Calculated properties

AM05 run on C15 GdFe2 (space group Fd-3m, no. 227) finished: lattice constant a = 7.119 Å; vs experimental value: a = 7.4 Å (X-ray diffraction)
HSE06+D3 run on Zn3P2S8 (space group P-4n2, no. 118) finished: lattice constant a = 7.690 Å, lattice constant c = 9.030 Å; vs experimental value: a = 7.823, c = 9.053 Å (diffraction)
revTPSS run on tetragonal Na3PS4 (space group P-42_1c, no. 114) finished: lattice constant a = 6.954 Å, lattice constant c = 7.109 Å; vs experimental value: a = 6.952, c = 7.076 Å (tetragonal)
SCAN run on Ti5Ge3 (space group P6_3/mcm, no. 193) finished: lattice constant a = 7.522 Å, lattice constant c = 5.171 Å; vs experimental value: a = 7.537, c = 5.223 Å (diffraction)
DFT-HSE06 run on L12 LuPt3 (space group Pm-3m, no. 221) finished: lattice constant a = 4.058 Å; vs experimental value: a = 4.027 Å (diffraction)
DFT-r2SCAN run on B33 HfPt finished: lattice constant a = 3.377 Å, lattice constant b = 10.305 Å, lattice constant c = 4.267 Å
revPBE+D3 run on AgCd2GaS4 (space group Pmn2_1, no. 31) finished: lattice constant a = 8.096 Å, lattice constant b = 6.863 Å, lattice constant c = 6.604 Å; vs experimental value: a = 8.139, b = 6.939, c = 6.601 Å (293 K, diffraction, on the paper's own axes)
DFT-r2SCAN run on B2 TiOs finished: lattice constant a = 3.085 Å; vs experimental value: a = 3.077 Å (B2)
r²SCAN+D4 run on Ba2YbTaO6 (space group Fm-3m, no. 225) finished: lattice constant a = 8.384 Å; vs experimental value: a = 8.39 Å (diffraction)
vdW-DF2 run on La2Ti2O7 (space group P21) finished: lattice constant a = 7.893 Å, lattice constant b = 5.740 Å, lattice constant c = 13.460 Å, cell angle β = 98.48 degrees; vs experimental value: a = 7.809, b = 5.546, c = 13.014 Å (powder diffraction, on the paper's own axes)
DFT-PBEsol run on zinc-blende GaSb (space group F-43m) finished: lattice constant a = 6.113 Å; vs experimental value: a = 6.096 Å (cubic, 300 K)
OFR2 run on Hf5Sn3 (space group P6_3/mcm, no. 193) finished: lattice constant a = 8.359 Å, lattice constant c = 5.662 Å; vs experimental value: a = 8.391, c = 5.823 Å (diffraction)
DFT-r2SCAN run on KCl finished: lattice constant a = 6.289 Å; vs experimental value: a = 6.29 Å (298 K)
revTPSS run on Ba4Ru3O10 (space group Cmce, no. 64) finished: lattice constant a = 5.779 Å, lattice constant b = 13.236 Å, lattice constant c = 13.054 Å; vs experimental value: a = 5.782, b = 13.279, c = 13.088 Å (300 K, neutron powder diffraction, on the paper's own axes)
SCAN run on Er2CdS4 (space group Fd-3m) finished: lattice constant a = 11.109 Å; vs experimental value: a = 11.198 Å (spinel)
revPBE run on K2Zn(CN)4 (space group Fd-3m, no. 227) finished: lattice constant a = 12.966 Å; vs experimental value: a = 12.57 Å (H1_1 (spinel type), diffraction)